Computed values

Sb4S3Te3 (Cm) by PBE+D3(BJ) => computed bandgap energy 0.53 eV
Ni1 Ti2(111) (Fm-3m), 13.3 Å film by DFT (PBE) => workfunction 2.26 eV
S5 Te1 W3 (Cm), free-standing 2D crystal, 1 layer by PBE+D3(BJ) => computed lowest direct bandgap 1.811 eV
ordered Mg0.75Zn0.25O(110) (P4/mmm), 6.4 Å film by hybrid DFT (HSE06) => computed lowest direct bandgap 4.420 eV
wurtzite CdTe (P63mc), (11-20) surface, 6.9 Å film by DFT (LDA) (remark: doubtful: it includes the strain energy of another functional's geometry) => γ_surf 0.32 J/m^2
FeAlF5 (Immm), (100) surface, 3.6 Å film by RPBE => ionisation energy 4.76 eV
dinickel silicide (Ni2Si) (Pnma) by DFT (PBE) (remark: doubtful: it includes the strain energy of another functional's geometry) => ΔEf -0.54 eV/atom [measured: formation enthalpy = -33.6 kcal/mol (δ, orthorhombic)]
silver gallium oxide (AgGaO2) (I-42d), (110) face, 7.2 Å film by DFT (PBEsol) => average distance from each atom to its closest neighbor 1.901 Å, film thickness measured between the outermost atomic centers 6.399 Å, min. internuclear distance 1.758 Å
SnSi5C6 (P31m), neutral H interstitial, 36-atom cell by DFT (PBE) => largest host-atom relaxation distance 0.505 Å
MgTiO3 (C2/m) by DFT (r2SCAN) => volume per atom 10.4 Å3/atom [measured: MgTiO3 (R-3): volume = 10.25 Å³/atom (diffraction)]
selenium (Se) (P3_121) by DFT (LDA) => computed largest gap near EF 0.360 eV, computed HOMO-LUMO gap 0.360 eV [measured: band gap = 1.8 eV (0 K)]
Zr3SnS8 (P-3m1), sheet, 2 layers by PBE+D3(BJ) (remark: doubtful) => electronic density of states near the Fermi level (within about 0.2 eV) 0.068 states/eV per atom
Hf1 Pb2 S6 Zr1 (Pmc2_1) by DFT (PBEsol) => computed bandgap energy 0.95 eV
ordered AlSe0.5S0.5 (P-6m2), neutral S_Al defect (next to 1 Al and 3 Se), 72-atom cell by PBE+D3 (remark: doubtful: the moment doesn't fit the electron count, so bands are partly filled on this k-mesh) => total spin magnetic moment of the cell 0.725 μB, highest spin magnetic moment among all atomic sites 0.189 μB
PtMoSe3Te (P3m1) by r2SCAN+rVV10 => electronic density of states near the Fermi level (within about 0.4 eV) 0.435 states/eV per atom
Au1 Pt1 Sn8(100) (C222), 12.9 Å film by WC (remark: doubtful: it includes the strain energy of another functional's geometry) => γ_surf 0.80 J/m^2
alpha-quartz germanium dioxide (P3_221) by DFT (PBEsol) (remark: doubtful) => average distance from each atom to its closest neighbor 1.769 Å, mean interatomic distance between germanium and its 4 nearest neighbouring atoms 1.772 Å
rhombohedral aluminum carbide, Ge_Al defect (site 1 of 2), 1 in 16 by DFT (PBEsol) => computed largest gap near EF 1.191 eV, computed HOMO-LUMO gap 0.000 eV [measured: undoped Al4C3 (R-3m): band gap = 2.3 eV (single crystal, optical absorption)]
Mn2Fe3 (C2/m) by DFT (LDA) => electronic density of states near the Fermi level (within about 0.2 eV) 1.637 states/eV per atom
hafnium oxide (HfO2) (P4_2/nmc), (100) face, 8.8 Å film by DFT (r2SCAN) => ionisation energy 5.29 eV
BaIn4Si3 (P4/mmm), Ge substituting for Si (8-fold site), 16.7% Ge by WC => electronic density of states near the Fermi level (within about 0.4 eV) 0.490 states/eV per atom
Al1 Ga1 P1 Sb1 (Pm) by PET-OMat-S (machine-learned potential) => modulus of rigidity (Hill average) 32.34 GPa, E_Hill 81.52 GPa, VRH Poisson's ratio 0.260, hardness (Vickers, empirical estimate) 4.883 GPa, longitudinal acoustic velocity (polycrystalline average) 4.939 km/s, transverse sound velocity vt of the polycrystalline aggregate 2.811 km/s
Ge2 Ir1 Pt1(100) (Pmn2_1), 5.5 Å film by DFT (LDA) => electronic density of states near the Fermi level (within about 0.2 eV) 0.479 states/eV per atom
Al2 Ba1 P2 (P6_3/mmc), Ge_P defect, 1 in 12 by DFT (PBE) => unit-cell parameter a 4.002 Å, unit-cell parameter c 17.81 Å, average of the 3 shortest interatomic distances from the doping site 2.531 Å, change in average atomic volume 0.987 %
ordered Cd0.5Zn0.5Se (P3m1) by DFT (LDA) => volume per atom 24.6 Å3/atom
Na2S, (111) film, about 11 Å thick, with Ag for the outermost Na by BLYP => electron affinity χ 4.11 eV
Sc4Y3N7 (C2/m), Mn substituting for Sc (site 1 of 2), 1 in 12 by DFT (PBEsol) (remark: doubtful: the moment doesn't fit the electron count, so bands are partly filled on this k-mesh) => total spin magnetic moment of the cell 2.667 μB, highest spin magnetic moment among all atomic sites 2.413 μB
gamma-germanium nitride (Fd-3m), Al_Ge defect (4-fold site), 1 in 12 by DFT (PBEsol) (remark: doubtful: it includes the strain energy of another functional's geometry) => substitution energy -0.80 eV
Hf1 O4 Sn1(010) (Cmmm), 13.8 Å film by DFT (PBE) => γ_surf 1.04 J/m^2
tetragonal barium titanate (P4mm), neutral V_Ba defect, under -1% of biaxial strain in the (001) plane, 40-atom cell by DFT (PBE) => average nearest-neighbor outward relaxation at the defect site 0.046 Å, largest host-atom relaxation distance 0.074 Å
Al1 Ga1 In2 O6 (P-6m2), neutral V_O defect (next to 1 Ga and 3 In), 30-atom cell by HSE06@PBE => computed largest gap near EF 1.562 eV, computed HOMO-LUMO gap 1.085 eV
Sn1 Ti2(11-20) (P6_3/mmc), 4.7 Å film by DFT (LDA) => workfunction 4.50 eV